[HSE06] tetragonal LiSc₂F₇ [P4/mbm]: calculated energy gap = 7.79 eV
[GW (G0W0@r2SCAN)] CaAl2P2 [P63/mmc], start: r²SCAN: calculated energy gap = 1.24 eV
[HSE06] MoO3 [Cm]: calculated energy gap = 2.87 eV [expt.: MoO3 (α, orthorhombic): band gap = 3.0 eV (bulk, approximate value)]
[HSE06] γ-silver sulfide iodide: calculated energy gap = 1.52 eV [expt.: Ag3SI (β, Pm-3m): optical gap = 1.11 eV (298 K, annealed, photoacoustic spectroscopy)]
[HSE06] LiGaSi₂O₆ clinopyroxene [C2/c]: calculated energy gap = 6.49 eV
[HSE06] SbS2 [C2/m]: calculated energy gap = 1.79 eV
[HSE06] KCuS [Pnma]: calculated energy gap = 2.96 eV
[r²SCAN] trigonal CaBiSbO₆ [P312]: calculated energy gap = 2.19 eV
[HSE06] rhombohedral K₂TlAgF₆ [R3]: calculated energy gap = 3.51 eV
[r²SCAN] monoclinic SrCa₂PN [Cc]: calculated energy gap = 1.44 eV
[r2SCAN+rVV10] monoclinic Hg₄SbF₅ [C2]: calculated energy gap = 1.02 eV
[HSE06] monoclinic barium iodate (Ba(IO₃)₂) [Cm]: calculated energy gap = 4.27 eV
[HSE06] monoclinic boron phosphate (BPO₄) [P2/c]: calculated energy gap = 9.29 eV
[HSE06] BiNbO4 [P2/c]: calculated energy gap = 3.32 eV [expt.: BiNbO4 (phase not stated): band gap = 3.5 eV]
[HSE06] orthorhombic Ti₂N₂Se [Immm]: calculated energy gap = 0.65 eV
[HSE06] AgSiF5 [I-4]: calculated energy gap = 4.98 eV
[DD-r2SCANH with spin-orbit coupling] trigonal CsTlO [P3m1]: calculated energy gap = 2.64 eV
[HSE06] Sr(OH)F [Pmn21]: calculated energy gap = 6.45 eV
[HSE06] CsHg2AsI2 [P-4m2]: calculated energy gap = 1.27 eV
[HSE06] rhombohedral Bi₂GeTe₄ [R3̄m]: calculated energy gap = 1.00 eV [expt.: band gap = 0.19 eV (trigonal)]
[HSE06] tetragonal Th₂N₂Te [I4/mmm]: calculated energy gap = 2.37 eV
[r2SCAN+rVV10] monoclinic AgWO₃(OH)·H₂O [P2₁]: calculated energy gap = 2.02 eV
[HSE06] KLu2F7 [Cmmm]: calculated energy gap = 8.62 eV
[G0W0 with spin-orbit coupling] orthorhombic Ba₂Y₃Si₂O₈F₅ [Pba2]: calculated energy gap = 7.88 eV
[HSE06] monoclinic Sr₂VO₄(OH) [P2₁/c]: calculated energy gap = 5.47 eV
[r2SCAN+rVV10] trigonal Ba₂HgBr₆ [P31m]: calculated energy gap = 2.59 eV
[r2SCAN+rVV10] triclinic sodium tetrasilicate (Na₂Si₄O₉) [P1̄]: calculated energy gap = 5.19 eV
[HSE06] Na2BaSnS4 [I-42m]: calculated energy gap = 3.61 eV [expt.: Na2BaSnS4 (tetragonal, I-42d): band gap = 3.27 eV (single crystal)]
[HSE06] tetragonal Li₂CdGeS₄ [I4̄]: calculated energy gap = 3.70 eV [expt.: Li2CdGeS4 (Pmn21): optical gap = 3.1 eV (at an unstated temperature, by diffuse reflectance)]
[r2SCAN+rVV10] LiVIrGa [F-43m]: calculated energy gap = 0.36 eV
[r2SCAN+rVV10] Cs3As2Cl9 [P-3m1]: calculated energy gap = 2.65 eV
[HSE06] BaMgAs2O7 [P-1]: calculated energy gap = 5.29 eV